Simulation summary

formula; space group; case; method; result; experiment
TaSi2; P4/nmm, no. 129; constrained to the TaGe2 lattice; DFT (r2SCAN); "density of states within about 0.2 eV of the Fermi level 0.404 states/eV per atom; Drude plasma energy (mean over directions) 4.098 eV; Drude plasma energy (in the basal plane) 4.470 eV; Drude plasma energy (along c) 3.228 eV; resistivity times mean free path, ρλ (mean over directions) 15.45 10⁻¹⁶ Ω m²; resistivity times mean free path, ρλ (in the basal plane) 13.41 10⁻¹⁶ Ω m²"; unstrained TaSi2 (P6222): plasma energy = 2.6 eV (Drude fit to optical constants), plasma energy = 3.45 eV (optical)
GaAl3N3As; P3m1, no. 156; -; N12; density of states within about 0.2 eV of the Fermi level 0.237 states/eV per atom; -
Sn2AsS; R-3m, no. 166; -; DFT (r2SCAN); density of states within about 0.2 eV of the Fermi level 0.474 states/eV per atom; -
Hf3In3Al2; P-62m, no. 189; -; hybrid DFT (HSE06); "density of states within about 0.2 eV of the Fermi level 0.479 states/eV per atom; shear modulus (Hill average) 62.09 GPa; Young's modulus (Hill average) 154.0 GPa; elastic constant C11 148.8 GPa; elastic constant C12 59.59 GPa; elastic constant C13 75.01 GPa"; -